Simulation summary

At the r2SCAN+rVV10 level, rhombohedral Ag2MgTe2 (11-26) (R-3m) shows a surface energy of 0.6 J/m².

At the r2SCAN+rVV10 level, trigonal KAl3SnP4 (11-21) (P3m1) (remark: may be polar) shows a surface energy of 0.9 J/m².

At the r2SCAN+DMFT at 600 K with a fixed double counting, paramagnetic, from the conductivity under 0.5 eV level, Co3Ir (Pm-3m) shows a plasma energy of the conductivity under 0.5 eV by DMFT of 7.24 eV.

At the r2SCAN+rVV10 level, orthorhombic CsRbMgGeTe4 (I222) shows a shear modulus of 11 GPa and a Young's modulus of 28 GPa.

According to G₀W₀@r2SCAN, with spin-orbit coupling where it matters, at 300 K, tetragonal AgHg2AlTe4 (I-42m) (start: r²SCAN, carriers: electrons) has a density-of-states mass of the electrons by G0W0 of 0.07 mₑ.

According to r2SCAN+rVV10, trigonal Y4BiTe4 (0001) (P-3m1) has a surface energy of 0.1 J/m².

At the DFT (r2SCAN) level, monoclinic K4AgPO4 (P21/m) shows a net magnetic moment of 0.0 μB per atom.

According to r2SCAN with the gap of HSE06, with independent particles, hexagonal perovskite Ba5Nb4O15 has a film's extinction coefficient k at 193 nm of 1.24 and a film's refractive index n at 193 nm of 2.68.

At the DFT (r2SCAN) level, tetragonal ordered Mg0.5Cd0.5I2 (I-4) shows a net magnetic moment of 0.0 μB per atom.

According to DFT (PBEsol), orthorhombic CoNi2Si6 (Immm) has a resistivity at 300 K of a square wire 8 nm wide of 23.4 μΩ cm.

According to DFT (r2SCAN), tetragonal Mn3Fe2N3 (I4/mmm) has a shear modulus of 101 GPa and a Young's modulus of 246 GPa.

At the DFT (r2SCAN) level, TlCu2SbS4 (Ama2) (temperature: 300) shows a lattice thermal conductivity in its best direction at 300 K by the Boltzmann equation in r2SCAN of 0.62 W/(m K), a mean lattice thermal conductivity with one isotope of each element at 300 K by the Boltzmann equation in r2SCAN of 0.58 W/(m K), a share of the heat-carrying phonons' scattering that is by four-phonon collisions at 300 K by the Boltzmann equation in r2SCAN of 20.9 %, a free path beyond which half of the heat is carried at 300 K by the Boltzmann equation in r2SCAN of 27.5 nm, a lattice thermal conductivity along a at 300 K by the Boltzmann equation in r2SCAN of 0.62 W/(m K) and a lattice thermal conductivity along b at 300 K by the Boltzmann equation in r2SCAN of 0.54 W/(m K).

At the DFT (PBEsol) level, rhombohedral Cs2Na2Se (R-3m) shows a volume of 47 Å³ per atom.

At the r2SCAN with the coupling to phonons level, hexagonal Mg2NbB6 (P6/mmm) shows a Sommerfeld coefficient γ in r2SCAN of 6.03 mJ/(mol K²).

At the DFT (r2SCAN) level, half-Heusler YAuSn (remark: without spin-orbit coupling) shows a calculated band gap of 0.1 eV.

According to r2SCAN+rVV10, tetragonal ordered Cs0.5Na3.5Br (105) (P4/mmm) has a work function of 2.5 eV.

According to r2SCANh, monoclinic LaMg3Sb5Se6S6 (Cm) has a formation energy of -0.9 eV per atom.

At the DFT (r2SCAN) level, monoclinic HgGaAlGeAs4 (230) (Pc) shows a surface energy of 0.5 J/m².

At the DFT (PBEsol) level, cubic Ti3Pt2CuO (Fd-3m) shows a volume of 13 Å³ per atom.

At the DFT (r2SCAN) level, tetragonal Ag2BeSiS4 (I-4) shows a volume of 19 Å³ per atom.

At the Boltzmann equation in PET-MAD, on a structure that the potential relaxed and DFT didn't level, orthorhombic CuPdO2 (Pmmm) (temperature: 300) shows a mean lattice thermal conductivity at 300 K by the Boltzmann equation in a learned potential of 42.00 W/(m K), a lattice thermal conductivity in its best direction at 300 K by the Boltzmann equation in a learned potential of 58.96 W/(m K), a lattice thermal conductivity in its worst direction at 300 K by the Boltzmann equation in a learned potential of 32.06 W/(m K), a ratio of the best direction's lattice thermal conductivity to the worst's at 300 K by the Boltzmann equation in a learned potential of 1.84, a mean lattice thermal conductivity with one isotope of each element at 300 K by the Boltzmann equation in a learned potential of 44.63 W/(m K) and a mean width of the phonons, as a share of their frequency, at 300 K by the Boltzmann equation in a learned potential of 0.90 %.

According to DFT (r2SCAN), CaSb2O4 (P42/mbc) has a shear modulus of 15 GPa and a Young's modulus of 39 GPa.

In experiments on WC (P-6m2), the mean surface energy is 2.8 J/m². At the DFT (r2SCAN) level, the (10-10) surface of hexagonal WC (P-6m2) shows a surface energy of 4.0 J/m².

At the DFT (r2SCAN) level, orthorhombic Fe2CoAl (Immm) shows a largest atomic moment of 2.71 μB, a magnetisation of 1.58 T, a size of the spin polarisation at Fermi level of 40 % and a lead of parallel spins over the best other order of 95 meV per magnetic atom.

According to DFT (r2SCAN), cubic Sr2MgSnO6 (Fm-3m) has a formation energy of -2.3 eV per atom.

In the lab, AgVO3 (C2/c) shows a volume of 14.08 Å³/atom (diffraction). At the r2SCAN+rVV10 level, alpha-AgVO3 (C2/c) shows a volume of 14 Å³ per atom.

At the r2SCAN+rVV10 level, tetragonal ordered Ga0.5Al0.5Sb (P-4m2) shows a volume of 29 Å³ per atom.

According to r2SCAN+rVV10, tetragonal TlAlTe2 (I4/mcm) has a shear modulus of 17 GPa and a Young's modulus of 43 GPa.

According to r2SCAN+U, rutile TiO2 (P42/mnm) has a net magnetic moment of 0.0 μB per atom.

At the Boltzmann equation in r2SCAN+U, with Ga's mass set to 58.9 level, RbNi2GaO6 (C2/m) (temperature: 300, mass of: Ga, mass: 58.9) shows a mean lattice thermal conductivity at 300 K by the Boltzmann equation in r2SCAN+U, with one element's mass changed of 14.39 W/(m K), a lattice thermal conductivity in its best direction at 300 K by the Boltzmann equation in r2SCAN+U, with one element's mass changed of 20.92 W/(m K), a lattice thermal conductivity in its worst direction at 300 K by the Boltzmann equation in r2SCAN+U, with one element's mass changed of 1.86 W/(m K), a ratio of the best direction's lattice thermal conductivity to the worst's at 300 K by the Boltzmann equation in r2SCAN+U, with one element's mass changed of 11.27, a mean lattice thermal conductivity with one isotope of each element at 300 K by the Boltzmann equation in r2SCAN+U, with one element's mass changed of 14.90 W/(m K) and a mean width of the phonons, as a share of their frequency, at 300 K by the Boltzmann equation in r2SCAN+U, with one element's mass changed of 0.93 %.

At the r2SCAN+rVV10, from the optical spectrum level, cubic AlZr4S8 (F-43m) shows a plasma energy of the free electrons of 2.40 eV.

At the r2SCAN+rVV10 level, orthorhombic IrAsS (Pca21) (temperature: 300) shows a lattice thermal conductivity along c at 300 K by the Boltzmann equation in r2SCAN of 40.67 W/(m K).